First-principles data

Compound; Space group; Case; Functional; Remark; Result; experimental value
CuRu5Pt2Zn2; C2; -; GGA-PBEsol; doubtful: the cell and its end members may not have kept one structure; energy of mixing from Cu3PtZn and Ru3PtZn in the C2/c structure 94.64 meV/atom; -
rhombohedral lanthanum gallate; R-3c; -; CHGNet 0.3.0 (machine-learned potential); -; volume 12 Å³ per atom; volume 11.91 Å³/atom (diffraction)
Au8Ga3Sn2; C2/m; (100) surface, 13.4 Å film; HSE06; doubtful; density of states within about 0.2 eV of the Fermi level 0.322 states/eV per atom; -
PtPd5(11-20) slab; P-6m2; 6.8 Å film; r2SCAN+SOC; -; density of states within about 0.2 eV of the Fermi level 1.943 states/eV per atom; -
PdNiIn3; P-3m1; -; PET-OMat-S (machine-learned potential); -; "elastic constant C44 40.27 GPa; Poisson's ratio (Hill average) 0.315; longitudinal speed of sound in a polycrystal 3.974 km/s; transverse speed of sound in a polycrystal 2.064 km/s; elastic Debye temperature 255.4 K"; -
Nb3Rh; P4/mmm; substitutional titanium impurity at the niobium site (Ti_Nb) (next to 8 Nb), 1 in 24; r²SCAN; -; "lattice constant a 4.524 Å; lattice constant c 3.274 Å; mean distance from the doped site to its 8 nearest neighbours 2.800 Å; change in volume per atom -0.293 %"; -
Sb2Se3; P21/m; (010) surface, 6.0 Å film; HSE06; -; calculated smallest direct gap 1.685 eV; bulk Sb2Se3 (Pnma): smallest direct gap 1.22 eV
Ti2Ge; P4/nmm; substitutional zirconium impurity at the titanium site (Zr_Ti) (5-fold site), 1 in 16; HSE06; -; substitution energy -0.4 eV; -
RuRhPtAl3; Amm2; -; r2SCAN-L; -; density of states within about 0.4 eV of the Fermi level 0.235 states/eV per atom; -
V2Ru2Ga; Cmcm; -; GGA-PBEsol; without LO-TO splitting; highest zone-center phonon frequency 318 cm⁻¹; -
PtCuAl2; Fm-3m; neutral platinum-on-copper antisite (Pt_Cu), 32-atom cell; LDA; -; density of states within about 0.4 eV of the Fermi level 0.224 states/eV per atom; -
wurtzite-derived zinc silicon nitride; -; substitutional tin impurity at the silicon site (Sn_Si), 1 in 8; HSE06; -; "calculated widest gap near the Fermi level 4.280 eV; calculated gap between filled and empty levels 4.280 eV"; -